DFT results

With G0W0 with the Bethe-Salpeter equation (from r2SCAN), we obtain for celestine (strontium sulfate) [Pnma] a calculated optical band gap (G0W0-BSE) of 8.76 eV, a lowest direct excitonic transition energy from G₀W₀ and the Bethe–Salpeter equation of 8.84 eV and a calculated exciton binding energy included in the optical gap of 0.88 eV.

Experiment gives LaOF (R-3m) a formation enthalpy of -1211 kJ/mol (powder, 298 K, oxide melt drop solution calorimetry). Calculations on rhombohedral lanthanum oxyfluoride with DFT (r2SCAN) yield a formation energy of -4.2 eV atom⁻¹.

Calculations on ScNi<sub>4</sub>Sn [F-43m] with DFT (PBE) yield a net magnetization of 0.0 μ_B/atom.

With r2SCAN+rVV10, we obtain for Rb<sub>3</sub>(CO<sub>3</sub>)F [R-3c] a crystal density of 3.83 g cm⁻³, an energy relative to the most stable decomposition products of 5 meV per atom and a cohesive energy (E<sub>coh</sub>) of 4.63 eV atom⁻¹.

With DFT (r2SCAN), we obtain for LiMn<sub>2</sub>N<sub>2</sub> [P6<sub>3</sub>/mmc] a largest local moment of 2.94 Bohr magnetons, a μ<sub>0M</sub> of 0.00 T, a magnitude of the spin polarization at the Fermi level of 0.0 % and a min(E<sub>non</sub>-FM) − E<sub>FM</sub> of -420.5 meV per magnetic atom.

Calculations on Ni<sub>2</sub>AuIn<sub>4</sub>Ga [R-3m] with DFT (r2SCAN) yield a K<sub>0</sub> of 100 GPa.

With DFT (r2SCAN), we obtain for PbPtF<sub>6</sub> [R-3] a net magnetization of 0.0 μ_B/atom.

Calculations on Ca<sub>2</sub>CoO<sub>2</sub>Br<sub>2</sub> [I4/mmm] with r2SCAN+U+rVV10 yield a crystal density of 4.32 g cm⁻³ and an energy relative to the most stable decomposition products of 10 meV per atom.

Calculations on Na2PtS2 [Cmc21] with HSEsol yield an average volume per atom of 20 Å3/atom.

Calculations on RbCr2F6 [P212121] with r2SCAN+U yield a largest local moment of 3.10 Bohr magnetons, a μ<sub>0M</sub> of 0.00 T and a min(E<sub>non</sub>-FM) − E<sub>FM</sub> of -5 meV per magnetic atom.

Calculations on EuCdO2 [R-3m] with DFT (r2SCAN) (remark: the magnetic order is undecided) yield a largest local moment of 6.59 Bohr magnetons, a μ<sub>0M</sub> of 1.35 T, a magnitude of the spin polarization at the Fermi level of 91 % and a min(E<sub>non</sub>-FM) − E<sub>FM</sub> of 1 meV per magnetic atom.

Calculations on AgCoF<sub>5</sub> [C2/c] with DFT (r2SCAN) yield a crystal density of 4.60 g cm⁻³ and a cohesive energy (E<sub>coh</sub>) of 3.52 eV atom⁻¹.